Task: estimate the r²SCAN result for Bi1 Ga1 In2 O6 (R3) (remark: doubtful: it includes the strain energy of another functional's geometry).
Answer: formation energy -1.67 eV/atom

Q: What does PBE give for SiIn (I-4m2)?
A: The mass per unit volume is 5.522 g/cm3, the nearest-neighbor distance averaged over all atoms is 2.788 Å, the cell length a is 5.374 Å, the unit-cell parameter c is 2.976 Å and the In-site bond length averaged over the 6 nearest neighbours is 2.851 Å.

Task: estimate the PBEsol result for layered perovskite Li₂La₂Ti₃O₁₀ ((110) plane strained biaxially by +2%).
Answer: cell length a 3.851 Å, unit-cell parameter c 26.77 Å, mass per unit volume 4.981 g/cm3, nearest-neighbor distance averaged over all atoms 1.988 Å, shortest bond length from Ti to its first coordination sphere 1.783 Å and maximum distance from Ti to its first-shell neighbors 1.969 Å
Experiment gives unstrained Li2La2Ti3O10 (I4/mmm) a = 3.83, c = 26.56 Å (powder X-ray diffraction).

Q: What does MACE-MPA-0 (machine-learned potential) give for La1 O3 Y1 (P3m1)?
A: The formation energy is -3.60 eV/atom.

Task: estimate the HSE03 result for ordered CdS₀.₅Se₀.₅ (P4̄m2).
Answer: theoretical minimum direct band gap 1.605 eV

Q: What does PBE give for a 2D sheet of In1 S1 (lattice parameters set to InSe values)?
A: The lowest zone-center optical phonon frequency (negative if imaginary) is 42.12 1/cm.

Task: estimate the PET-OMat-S+D3(BJ) (machine-learned potential) result for double perovskite Cs₂NaScCl₆.
Answer: Voigt–Reuss–Hill shear modulus 13.72 GPa, Young's modulus E in the Hill approximation 34.33 GPa, second-order elastic constant C11 44.44 GPa, second-order elastic constant C12 12.31 GPa, second-order elastic constant C44 12.34 GPa and VRH Poisson's ratio 0.251

Task: estimate the LDA result for Ag1 Al1 Mn2 (P4/mmm) (↑↓↑↓ spin stacking of (100) planes).
Answer: mass per unit volume 7.694 g/cm3 and nearest-neighbor distance averaged over all atoms 2.586 Å